DFT-PBEsol predicts that Ru2CoRh (Pmm2) (remark: not the ground state) has a net magnetic moment of 0.24 μB/atom.
DFT-HSE06 gives a sheet of WSeTe an electron affinity of 3.20 eV.
PET-MAD-S 1.6 (machine-learned potential) predicts that TaNbO5 (Pm) has a volume of 13.8 Å³/atom.
MS2 gives GeNiPt (Pm) (remark: doubtful: it includes the strain energy of another functional's geometry) a formation energy of -0.30 eV/atom.
DFT-PBE predicts that TiNbRu2 (Pmma) (+2% biaxial strain in the (001) plane) has a density of states within about 0.2 eV of the Fermi level of 0.754 states/eV per atom, an energy relative to the unstrained cell of 11.94 meV/atom and a mean in-plane stress, positive in tension of 6.240 GPa.
DFT-PBEsol predicts that C2HfNb (P4/mmm) (+3% biaxial strain in the (001) plane) has a lowest optical phonon at the zone centre (negative if imaginary) of 175.3 cm⁻¹.
DFT-PBE predicts that Ir11Ni (P-6m2) (at 6 GPa) has a lattice constant a of 2.720 Å, a lattice constant c of 26.32 Å, a density of 21.39 g/cm³, a mean distance to the nearest neighbour of 2.682 Å, a shortest distance from Ir to its first shell of neighbours of 2.575 Å and a longest distance from Ir to its first shell of neighbours of 2.729 Å.
DFT-PBEsol gives HfO4Si (F-43m) a mean electron effective mass of 0.65 m_e.
DFT-PBE gives Bi-IV (-1% biaxial strain in the (001) plane) a lattice constant a of 11.45 Å, a lattice constant b of 6.734 Å, a lattice constant c of 6.690 Å, a density of 10.76 g/cm³, a mean distance to the nearest neighbour of 3.321 Å and a shortest distance from Bi to its first shell of neighbours of 3.284 Å. In experiments on Bi (Cmce), a = 4.53, c = 4.87 Å (film, 1 layer, 295 K, STM, on the paper's own axes). In experiments on unstrained Bi (rhombohedral, R-3m), the density is 9.8 g/cm³ (298 K).
MACE-MPA-0 (machine-learned potential) gives ordered In0.5Ga0.5AlO3 (R3) (+0.5% biaxial strain in the (0001) plane) a volume of 10.0 Å³/atom.
DFT-PBEsol predicts that ilmenite O3SnZn has an energy relative to the R32 structure of -5.11 meV/atom.
LAK predicts that SeSiZn3 (P3m1) (remark: doubtful: it includes the strain energy of another functional's geometry) has a formation energy of 0.00 eV/atom.
DFT-PBEsol gives CSi3 (R3m) (at 10 GPa) a change in volume of -7.341 %.
MACE-MPA-0 (machine-learned potential) predicts that C3Ge2Si4Sn (I-4m2) (remark: doubtful: it relaxed to a cell whose proportions differ from the given one's by over 8%) has a formation energy of 0.30 eV/atom.
DFT-PBE predicts that ordered W0.75Mo0.25Si2 (Cmmm) has a volume of 13.7 Å³/atom.
TPSS predicts that As2PTlZn3 (P-6m2) (+1% biaxial strain in the (0001) plane) has a calculated band gap of 0.00 eV.